Calculated properties

Crystal; Space group; Case; measured; Theory; Result
1T-TiTe2; -; -; -; r2SCAN+D3(BJ); DOS near E_F (about ±0.4 eV) 0.458 states/eV per atom
O3 Sr1 Ti1; Pm, #6; Ni at the Ti position (NiTi), 1 in 6; -; GGA-PBEsol; "length of lattice vector a 3.867 angstrom; b 3.870 angstrom; lattice constant c 3.866 angstrom; average distance from the dopant site to its 6 nearest neighbors 1.889 angstrom; per-atom volume change ΔV/V_0 -2.280 %"
InTe; P-6m2; sheet, 1 layer; -; DFT-LDA; cleaving energy 0.2 J/m²
Li2CaSiO4; I-42m; (100) surface, 7.6 Å film; -; HSE06@PBE; E_vac − E_CBM 2.8 eV
Cl3 Cr1; -; 2D form; -; HSE06 hybrid DFT; calculated energy band gap 3.9 eV
O1 Rb1(100) slab; Immm, #71; 6.2 Å film; -; GGA-PBEsol; surface energy σ 0.4 J/m²
LiNiO2; I41/amd; -; LiNiO2 (R-3m): band gap = 0.4 eV (powder); GGA-PBE; calculated energy band gap 0.0 eV
ordered InSe0.75S0.25; P3m1, #156; -; -; PBE+D3(BJ); "calculated largest energy gap near the Fermi level 0.491 eV; calculated highest occupied to lowest unoccupied eigenvalue gap 0.491 eV"